At the the Hubbard-I limit (on PBEsol, with multiplets scaled to measurement) level, Dy2 S6 Sc3 (C2/m) shows a f ion's valence in the Hubbard-I limit of 3 and an energy to bring an electron from the filled bands into the f shell, in the Hubbard-I limit of 1.6 eV.